First-principles data

[DFT-HSE06] Sc2Se2Te [Immm]: unit-cell parameter a = 3.971 Å, cell parameter along the b axis = 5.366 Å, length of lattice vector c = 12.67 Å
[DFT-r2SCAN] Sc10TaGe5 [Amm2], far pair: unit-cell parameter a = 11.70 Å, cell parameter along the b axis = 14.05 Å, length of lattice vector c = 7.928 Å, closest separation of the Ta atom pair = 5.852 Å
[DFT-PBEsol] DyAg2In [Fm-3m]: unit-cell parameter a = 6.902 Å [expt.: a = 6.91 Å (diffraction)]
[DFT-r2SCAN] Mn5Si3-type Y5Si3, titanium on the silicon site (Ti_Si), on 1 of 12 sublattice sites: unit-cell parameter a = 8.497 Å, length of lattice vector c = 6.377 Å, average distance from the dopant site to its 11 nearest neighbors = 3.207 Å, relative change in volume per atom = 1.025 %
[DFT-r2SCAN] intermetallic Ba2Ag3Sn5 [C222]: unit-cell parameter a = 7.155 Å, cell parameter along the b axis = 7.345 Å, length of lattice vector c = 10.98 Å
[DFT-r2SCAN] BaSb2B2O7 [R32]: unit-cell parameter a = 5.101 Å, length of lattice vector c = 22.04 Å
[DFT-r2SCAN] PdNiGe [P4/nmm], As substituting for Pd, 1 in 8: unit-cell parameter a = 3.683 Å, length of lattice vector c = 6.121 Å, average distance from the dopant site to its 13 nearest neighbors = 2.870 Å, relative change in volume per atom = 2.549 %
[DFT-r2SCAN] intermetallic Au5Ag [P4/mmm], platinum on the silver site (Pt_Ag), on 1 of 4 sublattice sites: unit-cell parameter a = 2.924 Å, length of lattice vector c = 12.21 Å, average distance from the dopant site to its 12 nearest neighbors = 2.884 Å, relative change in volume per atom = -0.535 %